Simulation summary

PBEsol run on WMoS2Se2 (P-6m2) finished: conduction-band effective mass = 0.59 m₀
PBE run on CaPbTi2O6 (P4mm), at 7.5 GPa (remark: doubtful) finished: conduction-band effective mass = 0.67 m₀
PBE+D3(BJ) run on BaSr2MgGe2O8 (P-3m1) finished: conduction-band effective mass = 0.38 m₀
WC run on B4N3P (Cm) finished: conduction-band effective mass = 0.43 m₀
LDA run on Zn3InGaO6 (R3m) finished: conduction-band effective mass = 0.20 m₀; vs experiment: Zn3InGaO6 (R-3m): electron mass 0.2 m_e (Seebeck coefficient against carrier density)
r²SCAN run on GaAl2N3 (Immm), uniaxially strained by +1.6% along [100], zero transverse strain finished: conduction-band effective mass = 0.38 m₀
r²SCAN run on Pb2SnZr3O9 (P-3m1) finished: conduction-band effective mass = 0.32 m₀
r2SCAN+D3(BJ) run on PHF2 (P212121) (remark: doubtful) finished: conduction-band effective mass = 0.77 m₀
LDA run on CdInAlO4 (Imma) finished: conduction-band effective mass = 0.20 m₀
AM05 run on Li3N (P6/mmm), +0.5% biaxial strain in the (0001) plane finished: conduction-band effective mass = 0.28 m₀
PBEsol run on MgZn2Te3 (P3m1) finished: conduction-band effective mass = 0.11 m₀
r2SCAN+rVV10 run on NaP2SbSe6 (C2) finished: conduction-band effective mass = 0.68 m₀
LDA run on PbHgSe2, sheet, +0.75% biaxial strain in its plane finished: conduction-band effective mass = 0.05 m₀
PBEsol run on MgZnSn4O10 (Amm2), -2% equibiaxial strain in (001) finished: conduction-band effective mass = 0.25 m₀
PBE run on TiWO5 (Pmc21), +1.5% shear, axes [001] and [010] (remark: doubtful: the cell may not be fully relaxed) finished: conduction-band effective mass = 1.01 m₀
PBE run on CdZnSSe (P3m1), -1.5% equibiaxial strain in (11-20) finished: conduction-band effective mass = 0.10 m₀